First-principles data

Task: estimate the r2SCAN+U result for monoclinic AgAu₂V₃O₁₂ [C2/c, No. 15].
Answer: mean atomic volume 15.4 Å³/atom

Task: estimate the r2SCAN+rVV10 result for monoclinic K₂(HCO₃)F·H₂O [P2₁/m, No. 11].
Answer: mean atomic volume 12.3 Å³/atom
In the lab, it shows a volume of 12.69 Å³/atom (173 K, diffraction).

Q: What does HSE06 give for LiScO2 [I41/amd]?
A: The mean atomic volume is 10.1 Å³/atom.

Q: What does r2SCAN give for Rh15Pt8Sn5 [R-3m]?
A: The mean atomic volume is 15.2 Å³/atom.